Simulation summary

Q: What does PBEsol give for TiGeO4 (Cmmm)?
A: The formation energy is -2.46 eV/atom.

Task: estimate the LDA result for LiAgCl<sub>2</sub> (R-3m).
Answer: formation energy -1.32 eV/atom

Q: What does MACE-MPA-0 (machine-learned potential) give for MgZnSSe (P3m1)?
A: The formation energy is -1.01 eV/atom.

Q: What does LDA give for Ge<sub>2</sub>VSbTe<sub>5</sub> (P3m1) (remark: doubtful: it includes the strain energy of another functional's geometry)?
A: The formation energy is -0.07 eV/atom.

Q: What does PET-OMat-S (machine-learned potential) give for Mg<sub>2</sub>Cd<sub>3</sub>S<sub>4</sub>Te (I-4m2)?
A: The formation energy is -0.89 eV/atom.

Q: What does WC give for ordered VGe<sub>0.25</sub>Sn<sub>0.75</sub> (Cm) (remark: doubtful: it includes the strain energy of another functional's geometry)?
A: The formation energy is 0.26 eV/atom.

Task: estimate the PBE result for GaScO<sub>3</sub> (Cm).
Answer: formation energy -2.59 eV/atom

Q: What does r2SCAN+rVV10 give for TaPt3S6Se2 (P2/m) (remark: doubtful: it includes the strain energy of another functional's geometry)?
A: The formation energy is -0.61 eV/atom.

Q: What does PBEsol give for Cs<sub>4</sub>HfGeCl<sub>12</sub> (R-3m)?
A: The formation energy is -1.80 eV/atom.

Task: estimate the PBE result for Al2Ni9Tb (I41/amd, No. 141).
Answer: formation energy -0.39 eV/atom

Task: estimate the LDA result for PtFe (Pm-3m) (remark: not the ground state).
Answer: formation energy 0.05 eV/atom
As measured, PtFe (P4/mmm) has a formation enthalpy of -45.9 kJ/mol (give or take 0.02).

Task: estimate the r²SCAN result for Sn2ZnO3 (C2/m).
Answer: formation energy -1.37 eV/atom

Q: What does PBEsol give for ScPb<sub>2</sub>TaO<sub>6</sub> (Amm2) (remark: doubtful: it includes the strain energy of another functional's geometry)?
A: The formation energy is -2.39 eV/atom.

Q: What does PBEsol give for HfNbSi<sub>2</sub> (Immm)?
A: The formation energy is -0.49 eV/atom.

Task: estimate the PBE+D3(BJ) result for In4AlP4As (Imm2) (remark: doubtful: it includes the strain energy of another functional's geometry).
Answer: formation energy -0.26 eV/atom

Q: What does SevenNet-l3i5 (machine-learned potential) give for CaBaHf2O6 (Amm2)?
A: The formation energy is -3.34 eV/atom.

Q: What does PBE give for CdZnGeO<sub>4</sub> (Imma) (remark: doubtful: it includes the strain energy of another functional's geometry)?
A: The formation energy is -1.31 eV/atom.

Task: estimate the PBE result for BaSrHfSnO6 (P42/m).
Answer: formation energy -2.81 eV/atom

Q: What does PBEsol give for SrAl<sub>2</sub>PbO<sub>6</sub> (R32) (remark: doubtful: it includes the strain energy of another functional's geometry)?
A: The formation energy is -2.37 eV/atom.

Task: estimate the LDA result for zinc-blende SiGe (F-43m).
Answer: formation energy 0.02 eV/atom

Task: estimate the SevenNet-0+D3(BJ) (machine-learned potential) result for ordered Sn<sub>0.5</sub>Si<sub>0.5</sub>O<sub>2</sub> (I4<sub>1</sub>md).
Answer: formation energy -2.14 eV/atom

Q: What does r²SCAN give for LiBiZr<sub>2</sub>O<sub>6</sub> (R3) (remark: doubtful: it includes the strain energy of another functional's geometry)?
A: The formation energy is -2.87 eV/atom.

Q: What does WC give for HfZr<sub>2</sub>TiO<sub>8</sub> (P2) (P2 order with 25% unlike pairs) (remark: doubtful: it includes the strain energy of another functional's geometry)?
A: The formation energy is -3.41 eV/atom.

Task: estimate the PBE result for HgBe<sub>3</sub>S<sub>3</sub>Se (P3m1).
Answer: formation energy -0.66 eV/atom